Task: estimate the MS-PBEl result for S2Sc3Se2 (space group C2/m, #12) (+3% biaxial (001) strain at constant perpendicular cell length).
Answer: density of states within about 0.2 eV of the Fermi energy 0.318 states/eV per atom

Task: estimate the WC result for In4TeN3 (space group Pm-3m).
Answer: density of states within about 0.4 eV of the Fermi energy 0.144 states/eV per atom

Q: What does DFT-PBEsol give for Au2MgSc (space group Fm-3m, #225) (remark: doubtful: two programs disagree under PBEsol)?
A: The electron-phonon coupling constant λ is 0.434.

Q: What does hybrid DFT (HSE06) give for V2Sn (space group I4/mmm) (+1% biaxial strain in the (100) plane)?
A: The lowest optical phonon frequency at Γ (imaginary shown as negative) is 173.2 cm-1.

Task: estimate the AM05 result for AlIrS (space group Pmn21, #31).
Answer: calculated minimum direct band gap 0.897 eV

Q: What does DFT-PBEsol give for Cu2P2Zr (space group P-3m1, #164) (remark: without LO-TO splitting)?
A: The ω_max(Γ) is 352 cm-1.

Task: estimate the hybrid DFT (HSE06) result for AlCdCuS3 (space group Cm, #8).
Answer: heat of formation -0.89 eV per atom

Task: estimate the HSE12s result for Ge3Se2Te (space group P21/m, #11).
Answer: calculated minimum direct band gap 0.714 eV

Task: estimate the DFT-PBEsol result for F2Mn2OS2Sr2 (space group I4/mmm, #139).
Answer: compression modulus 72 GPa

Q: What does optB88-vdW give for Hf2Mg3Ru (space group P4/mmm, #123)?
A: The density of states within about 0.2 eV of the Fermi energy is 0.886 states/eV per atom.

Q: What does rMS-RPBEl give for Cl4CsF2KMn (space group I-4m2, #119)?
A: The total magnetic moment per atom is 0.33 μB per atom.

Q: What does DFT (r2SCAN) give for Ga3AlSbAs3 (space group Pmm2)?
A: The lowest optical phonon frequency at Γ (imaginary shown as negative) is 68.73 cm-1, the average κ_L at 300 K is 27.81 W m-1 K-1 and the average lattice thermal conductivity of the isotopically pure crystal at 300 K is 28.38 W m-1 K-1.

Q: What does DFT (LDA) give for TaP (tantalum monophosphide) (space group I41md, #109) (biaxially strained by -0.8% in the (001) plane)?
A: The strain-induced change in total energy is 2.737 meV per atom and the average in-plane normal stress (+ tensile, − compressive) is -3.436 GPa.

Q: What does M11-L give for F2FrK (space group R-3m, #166)?
A: The calculated electronic band gap is 5.63 eV.

Q: What does DFT (r2SCAN) give for CaSSe3Zn3 (space group P3m1, #156)?
A: The D_calc is 4.279 g/cm3, the average nearest-neighbor distance is 2.454 Å, the cell length a is 4.053 Å, the c-axis lattice parameter is 13.78 Å and the average nearest-neighbor distance at the 4-coordinate Ca site is 2.751 Å.

Q: What does hybrid DFT (HSE06) give for Br5ClCs2Pu (space group Cm, #8)?
A: The calculated electronic band gap is 2.39 eV.

Task: estimate the LAK result for Al2As4Ga3P (space group R3m, #160) (remark: doubtful: it includes the strain energy of another functional's geometry).
Answer: heat of formation -0.53 eV per atom

Task: estimate the hybrid DFT (HSE06) result for Mg2InSbO6 (space group R3).
Answer: calculated electronic band gap 4.07 eV

Task: estimate the DFT (r2SCAN) result for In5NP4 (space group R3m, #160) (ε_[0001] = +3%, uniaxial).
Answer: cell length a 4.027 Å, c-axis lattice parameter 51.26 Å, D_calc 4.928 g/cm3, average nearest-neighbor distance 2.447 Å, d_min(In–first shell) 2.191 Å and longest In–X distance (X = first-shell neighbor) 2.601 Å

Task: estimate the DFT (LDA) result for Ba4CaTe5 (space group R-3m).
Answer: V/N 38.3 Å^3/atom

Task: estimate the HSE06+D3 result for In2TeSe (space group Cm) (remark: without LO-TO splitting).
Answer: ω_max(Γ) 215 cm-1

Q: What does DFT (r2SCAN) give for Cr5N2NiPt2 (space group I4/mmm, #139)?
A: The heat of formation is -0.29 eV per atom.

Q: What does DFT-PBEsol give for HgSbAs (space group P3m1) (remark: without LO-TO splitting)?
A: The ω_max(Γ) is 174 cm-1.

Task: estimate the HISS+SOC result for AuCl3CsK3 (space group Pm-3m, #221) (+3% biaxial (111) strain at constant perpendicular cell length).
Answer: calculated electronic band gap 4.30 eV

Experiment gives CrB2 (P6/mmm) a volume of 7.82 Å³/atom (diffraction).
Q: What does OFR2 give for CrB2 (chromium diboride) (space group P63/mmc, #194)?
A: The V/N is 7.8 Å^3/atom.

Task: estimate the OFR2 result for Zr3Nb3Ir2 (space group Pmm2) (on the lattice of Ti3Nb3Ir2).
Answer: density of states within about 0.2 eV of the Fermi energy 0.742 states/eV per atom

Q: What does DFT (r2SCAN) give for AuBa4Mg2PtSn4 (space group Imm2, #44) (remark: without LO-TO splitting)?
A: The ω_max(Γ) is 274 cm-1.

Task: estimate the PET-MAD-S 1.6 (machine-learned potential) result for YZn2Zr (space group Amm2, #38).
Answer: lowest optical phonon frequency at Γ (imaginary shown as negative) 103.1 cm-1

Task: estimate the DFT-PBEsol result for SiTi2 (space group P63/mmc, #194).
Answer: V/N 14.7 Å^3/atom

Task: estimate the optB88-vdW result for double perovskite La2NaO6Ta (ε_[100] = +2%, uniaxial).
Answer: calculated electronic band gap 4.00 eV

Q: What does DFT (r2SCAN) give for Cd2Mg2S3Se (space group Pmm2, #25) (P = 2 GPa) (remark: without LO-TO splitting)?
A: The ω_max(Γ) is 384 cm-1.

Q: What does revTPSS give for Ni3W (space group Pm-3m, #221) (remark: doubtful: it includes the strain energy of another functional's geometry)?
A: The heat of formation is 0.13 eV per atom.